Simulation summary

With r2SCAN, we obtain for Cu2ZnBr4 (space group P-42m) (under 1.5 GPa pressure) a calculated E_g of 1.61 eV.
With HSE06, we obtain for MoP2 (space group C2/m) (under 6 GPa pressure) a calculated E_g of 0.00 eV. Measurements on MoP2 (orthorhombic Cmc21) at ambient pressure find a band gap of 0 eV (metallic, no gap).
With N12, we obtain for Ni2PdGe (space group P4/mmm) a calculated E_g of 0.00 eV.
Calculations on InSbSe3 (space group Cmc21) with PBEsol+D3(BJ) yield a calculated E_g of 0.22 eV. In the lab, InSbSe3 (Pnma) shows a band gap of 0.92 eV (optical measurement).
With PBEsol, we obtain for Pb4S2SeTe (space group P4mm) a calculated E_g of 0.26 eV.
Calculations on Cu2HgTiSe4 (space group I-42m) with HSE06 yield a calculated E_g of 1.02 eV.
Calculations on HfZrRu2P2 (space group P-4m2) with PBEsol yield a calculated E_g of 0.00 eV.
Calculations on YScV2O8 (space group I-4) (+0.75% biaxial strain in the (001) plane) with LDA yield a calculated E_g of 2.40 eV.